First-principles data

| compound | symmetry | system | functional | remark | result | measured |
|---|---|---|---|---|---|---|
| CoIn$_{3}$Pd$_{4}$ | P2/m | biaxially strained by +0.8% in the (001) plane | DFT-r2SCAN | - | V/N 16.6 Å^3/atom | - |
| Al$_{5}$AsGaP$_{5}$ | Pmm2 | - | DFT-PBEsol | - | electron band mass 0.32 m0 | - |
| IrMoNi$_{3}$Ru$_{3}$ | P$\bar{4}$m2 | - | DFT-r2SCAN | - | V/N 12.8 Å^3/atom | - |
| CO$_{6}$Si$_{2}$ | C2 | biaxially strained by +1% in the (001) plane | r²SCAN+D3(BJ) | - | computed band gap 7.11 eV | - |
| HfRuGe | Ima2 | - | PET-OMat-S (machine-learned potential) | without LO-TO splitting | highest phonon wavenumber at q = 0 (without LO–TO splitting) 282 cm-1 | - |
| C8H6Te2 | P21/c | at 1.5 GPa | HSE06+D3 | - | computed band gap 2.45 eV | - |
| Cr$_{2}$Rh$_{3}$ | I4/mmm | - | MACE-MPA-0 (machine-learned potential) | - | bulk modulus 198 GPa | - |
| WIrNi2Ge2 | P4mm | - | optPBE-vdW | doubtful: it includes the strain energy of another functional's geometry | formation enthalpy 0.04 eV atom⁻¹ | - |
| ilmenite-type nickel(II) titanate | - | +1% [0001] uniaxial strain | DFT-HSE06 | - | computed band gap 4.07 eV | - |
| GaSiTi$_{6}$ | P$\bar{6}$m2 | - | PET-OMAD-S (machine-learned potential) | without LO-TO splitting | highest phonon wavenumber at q = 0 (without LO–TO splitting) 317 cm-1 | - |
| CInYb$_{3}$ | Pm$\bar{3}$m | - | DFT-r2SCAN | doubtful: two programs disagree under PBEsol | V/N 24.7 Å^3/atom | - |
| BiCl$_{6}$CsGe | P312 | - | DFT-HSE06 | - | computed minimum vertical band gap 4.050 eV; Hill shear modulus 2.38 GPa; Young's modulus (Voigt–Reuss–Hill average) 6.71 GPa; elastic constant C$_{11}$ 20.23 GPa; elastic constant C$_{12}$ 17.22 GPa; elastic constant C$_{13}$ 8.47 GPa | - |
| Br$_{5}$Cs$_{2}$OTa | I4mm | pressure: 6 GPa | DFT-HSE06 | - | computed band gap 2.62 eV | - |
| HfPt$_{6}$Y | P4/mmm | - | DFT-PBEsol | - | formation enthalpy -1.06 eV atom⁻¹ | - |
| molybdenum antimonide (Mo$_{3}$Sb$_{7}$) | Im$\bar{3}$m | ε = +2% along [001], all other strain components zero | PET-OMat-S (machine-learned potential) | - | total energy per atom referenced to zero strain 4.630 meV/atom; σ$_{uniaxial}$ (tensile > 0) 3.161 GPa | - |
| C$_{3}$Fe$_{6}$N$_{2}$ | R$\bar{3}$m | using the Al$_{6}$C$_{3}$N$_{2}$ cell parameters | DFT-r2SCAN | - | mean density of states in a window of roughly ±0.4 eV centred on E$_{F}$ 0.714 states/eV per atom; spin polarisation of the electronic states near the Fermi level -26.32 %; Hill shear modulus 46.23 GPa; Young's modulus (Voigt–Reuss–Hill average) 120.8 GPa; elastic constant C$_{11}$ 168.4 GPa; elastic constant C$_{12}$ 80.92 GPa | - |
| C$_{4}$H$_{4}$BI$_{3}$N$_{2}$ | P$\bar{1}$ | - | r²SCAN+D3(BJ) | - | V/N 17.2 Å^3/atom | - |
| Eu$_{3}$SnTe$_{5}$Zn | R3m | biaxially strained by -1.5% in the (0001) plane | DFT-r2SCAN | - | net magnetic moment μ 2.10 Bohr magnetons per atom | - |
| CoLu | Pm$\bar{3}$m | - | PET-OMat-S (machine-learned potential) | without LO-TO splitting | highest phonon wavenumber at q = 0 (without LO–TO splitting) 159 cm-1 | - |
| InGa4P4Sb | Imm2 | -2% biaxial strain in the (001) plane | DFT-HSE06 | - | unit-cell parameter a 3.910 Å; unit cell dimension b 19.82 Å; unit-cell parameter c 5.748 Å; mass density 4.768 g/cm^3; average nearest-neighbor distance 2.397 Å; shortest bond length from Sb to its first coordination sphere 2.595 Å | - |
| BiPd$_{6}$Zr | P4/mmm | - | DFT-PBEsol | - | mean density of states in a window of roughly ±0.2 eV centred on E$_{F}$ 0.415 states/eV per atom | - |
| NiS2 | P-3m1 | - | vdW-DF-cx | - | bulk modulus 76 GPa | NiS2 (vaesite, Pa-3): bulk modulus = 109 GPa (isothermal, linear P-V fit to 4 GPa, static compression) |
| C$_{4}$Hf$_{2}$ScV | P2/m | - | DFT-r2SCAN | - | mean density of states in a window of roughly ±0.2 eV centred on E$_{F}$ 0.172 states/eV per atom | - |
| CoHfInTi | P4mm | -1% [110] uniaxial strain | DFT-PBEsol | - | V/N 16.8 Å^3/atom | - |
| ordered Cd$_{0.5}$Hg$_{0.5}$SnS$_{2}$ | I$\bar{4}$2m | - | DFT (LDA) | doubtful: it includes the strain energy of another functional's geometry | formation enthalpy -0.33 eV atom⁻¹ | - |
| m-lanthanum niobate | - | +2.25% [100]/[010] shear strain | DFT-PBEsol | - | computed band gap 3.63 eV | unstrained LaNbO4 (monoclinic fergusonite, C2/c): band gap = 4.35 eV (powder, UV-vis diffuse reflectance) |
| InAl2NAsP | Pm | - | SevenNet-0 (machine-learned potential) | - | formation enthalpy -0.37 eV atom⁻¹ | - |
| Zr3TiO8 | P-43m | -2.4% biaxial strain in the (001) plane | DFT-r2SCAN | - | total energy per atom referenced to zero strain 18.73 meV/atom; mean in-plane stress (negative in compression) -11.56 GPa | - |
| CuInSn | C2/m | using the AuInSn cell parameters | HISS+SOC | - | mean density of states in a window of roughly ±0.2 eV centred on E$_{F}$ 0.410 states/eV per atom | - |
| Mg2HgMnTe4 | P3m1 | - | WC | not the ground state | computed band gap 0.34 eV | - |
| NiGe4 | P3121 | +2% biaxial strain in the (0001) plane, other dimensions held | DFT-PBEsol | - | mean density of states in a window of roughly ±0.4 eV centred on E$_{F}$ 0.387 states/eV per atom; total energy per atom referenced to zero strain 8.284 meV/atom; mean in-plane stress (negative in compression) 4.113 GPa | - |
| NiO | R-3m | +1.5% uniaxial strain along [1-100] | PBEsol+SOC | - | largest on-site spin moment 1.263 Bohr magnetons; max. abs. orbital moment on a single atom 0.123 Bohr magnetons | unstrained NiO (NaCl type, rhombohedrally distorted, R-3m): ordered moment = 1.8 μB (for Ni) |